crystal  symmetry  system  method  remark  result  observed
orthorhombic perovskite barium lead oxide  -  starting from the Imma phase  DFT (LDA)  -  calculated smallest direct gap 0.249 eV  -
MgZrBi2  R-3m  -  MACE-MPA-0 (machine-learned potential)  -  G_H 19.92 GPa; VRH Young's modulus 52.85 GPa; elastic modulus C11 83.07 GPa; elastic modulus C12 26.79 GPa; elastic modulus C13 44.58 GPa; elastic modulus C33 60.44 GPa  -
Ga2SeTe2  C2/m, no. 12  -  DFT (LDA)  -  mean density of states in a window of roughly ±0.2 eV centred on E_F 0.328 states/eV per atom  -
Cr2N2NbW  P4/nmm, no. 129  under biaxial strain of -0.75% in the (100) plane  DFT (PBE)  -  lattice parameter c 14.56 Å; theoretical density 10.39 g/cc; mean nearest-neighbour distance 2.057 Å; minimum first-shell distance around N 1.970 Å; distance from N to its farthest first-shell neighbor 2.284 Å; strain perpendicular to the (100) plane 0.590 %  -
CLi4O6Zr  C2, no. 5  at 16 GPa  DFT (r2SCAN)  -  length of lattice vector b 5.379 Å; lattice parameter c 5.360 Å; theoretical density 3.495 g/cc; mean nearest-neighbour distance 1.637 Å; mean Zr-site bond distance (CN = 3) 1.921 Å  -
Ge3Pb  R3m, no. 160  -  PET-OMAD-S (machine-learned potential)  -  formation energy per atom 0.19 eV per atom  -
ZrSiO4 (zirconium(IV) silicate)  F-43m, no. 216  at 1.5 GPa  DFT (PBEsol)  doubtful  volume per atom 22.9 Å3/atom  ZrSiO4 (I41/amd) at ambient pressure: volume = 10.90 Å³/atom (diffraction)
cubic PbTiO3  Pm-3m  started as Pm-3m  PBE+U  -  volume per atom 12.5 Å3/atom  PbTiO3 (P4mm): volume = 12.63 Å³/atom (diffraction)
zincblende indium monoantimonide  -  -  DFT (PBEsol)  -  bulk modulus K 44 GPa  bulk modulus = 46.2 GPa
cinnabar-type cadmium(II) telluride  -  -  PBE+D3(BJ)  -  volume per atom 30.3 Å3/atom  CdTe (F-43m): volume = 34.01 Å³/atom (diffraction)
GeNbSi7W3  Imm2, no. 44  -  DFT (PBE)  -  mean density of states in a window of roughly ±0.4 eV centred on E_F 0.239 states/eV per atom  -
Mg2Cd3ZnTe6  C222  -0.5% uniaxial strain along [100]  DFT (r2SCAN)  -  distance from Te to its farthest first-shell neighbor 2.841 Å; mean ε_trans 0.193 %  -